At the DFT (PBEsol) level, the Fe3Sn(1 1 0) surface [Fm-3m, No. 225] (8.4 Å film) shows a mean nearest-neighbour distance of 2.479 Å, a geometric slab thickness excluding atomic radii of 7.241 Å and a minimum distance between any two atoms of 2.381 Å.

According to BLYP, the Ta2WMoN4(0 1 0) surface [Cm, No. 8] (4.6 Å film) has a calculated E_gap of 0.00 eV.

At the optB88-vdW level, a two-dimensional crystal of 3R-tungsten disulfide [R3m, No. 160] (1 layer) shows a ΔEf of -0.96 eV/atom.

According to DFT (PBEsol), the (11-20) face of lanthanum yttrium oxide (LaYO3) [P-3m1, No. 164] (5.7 Å film) has a mean nearest-neighbour distance of 2.225 Å, a geometric slab thickness excluding atomic radii of 4.070 Å and a minimum distance between any two atoms of 2.082 Å.

At the DFT (PBEsol) level, the CoFe(11-20) surface [P-6m2, No. 187] (7.4 Å film) (remark: doubtful: it includes the strain energy of another functional's geometry) shows an E_surf of 4.46 J/m2.

At the SevenNet-l3i5 (machine-learned potential) level, the HfWN2(11-20) surface [P-6m2, No. 187] (7.4 Å film) shows an E_surf of 1.38 J/m2.

According to DFT (PBE), Sc2InAl3N6 [P3m1] has a static relative permittivity of 11.7.

At the MACE-MPA-0 (machine-learned potential) level, the tetragonal hafnium oxide(1 0 0) surface (5.4 Å film) shows an E_surf of 1.63 J/m2.

According to DFT (PBE), the (11-20) surface of Hg2ZnS2Se [P3m1] (4.2 Å film) has a mean nearest-neighbour distance of 2.416 Å, a geometric slab thickness excluding atomic radii of 2.773 Å and a minimum distance between any two atoms of 2.268 Å.

According to DFT (PBEsol), the Fe2CoO3(0 0 1) surface [I4/mmm, No. 139] (6.3 Å film) (remark: doubtful) has an electronic density of states near the Fermi level (within about 0.2 eV) of 0.905 states/eV per atom and a spin polarization near EF of -92.00 %.

According to DFT (LDA), a neutral missing Ga atom (v_Ga) (site 2 of 3) in ordered Ga0.75Al0.25N [P3m1, No. 156] (32-atom cell, from the pure elements) has a formation enthalpy of 7.97 eV.

At the rev-vdW-DF2 level, In3GaAlP5 [Imm2] shows a hole eff. mass (directional harmonic avg.) of 0.189 m_e.

At the DFT (PBE) level, Y2Sc2InN5 [I4/mmm] shows an elastic tensor component C13 of 93.49 GPa, an elastic tensor component C33 of 302.0 GPa, an elastic tensor component C44 of 121.6 GPa, a Poisson's ratio from the Hill-averaged bulk and shear moduli of 0.213, a vL (polycrystal) of 7.533 km/s and a S-wave velocity of the polycrystalline material of 4.551 km/s.

At the DFT (PBEsol) level, NbW3 [P4/mmm, No. 123] shows an electronic density of states near the Fermi level (within about 0.4 eV) of 0.419 states/eV per atom.

According to optB88-vdW, the TiCrO4(1 0 0) surface [Cmmm, No. 65] (6.4 Å film) has an electron work function of 6.26 eV.

At the PBE0@PBE level, the ordered AlSe0.5S0.5(1 0 0) surface [Pmn21, No. 31] (5.6 Å film) shows a calculated minimum vertical band gap of 2.485 eV.

According to DFT (r2SCAN), P at the S position (P_S) (site 1 of 3) in TaWS3Se [P3m1, No. 156] (16.7% P) has an electronic density of states near the Fermi level (within about 0.4 eV) of 0.327 states/eV per atom.

According to DFT (PBEsol), the BC2N(1 1 0) surface [P2221, No. 17] (7.7 Å film) has a calculated E_gap of 0.64 eV. Measurements on bulk BC2N (phase not stated) find a band gap of 2.1 eV (indirect, high-resolution EELS).

According to DFT (PBEsol), alpha-cristobalite germanium dioxide [P41212, No. 92] has a density ρ of 3.898 g/cm³, a mean nearest-neighbour distance of 1.753 Å, a unit-cell parameter a of 4.981 Å, a lattice constant c of 7.185 Å and an average nearest-neighbor distance around Ge (CN = 4) of 1.754 Å. Experiment gives GeO2 (P41212) a = 4.99, c = 7.06 Å (α-cristobalite type). Experiment gives GeO2 (α, tetragonal, P42/mnm) a density of 6.239 g/cm³ (293 K).

At the DFT (r2SCAN) level, barium selenite (BaSeO3) [P21/m, No. 11] (remark: doubtful: it includes the strain energy of another functional's geometry) shows a ΔEf of -2.10 eV/atom. In experiments on it, the formation enthalpy is -1041 kJ/mol.

At the DFT (PBEsol) level, the HfNiSi4(11-20) surface [R-3m, No. 166] (5.5 Å film) shows a mean nearest-neighbour distance of 2.344 Å, a geometric slab thickness excluding atomic radii of 3.793 Å and a minimum distance between any two atoms of 2.252 Å.

According to DFT (PBEsol), the CdZn2S2Se(1 0 0) surface [Imm2, No. 44] (3.9 Å film) has an E_surf of 0.35 J/m2.

According to DFT (PBE), neutral antisite Si on the Sn sublattice (Si_Sn) (next to 1 Si and 3 Sn) in ordered Sn0.5Ge0.25Si0.25 [R3m, No. 160] (28-atom cell, from the pure elements) has a formation enthalpy of -0.13 eV.

At the HSE03 level, MoVS3Te [P3m1, No. 156] shows a largest atomic spin magnetic moment of 1.066 μ_B.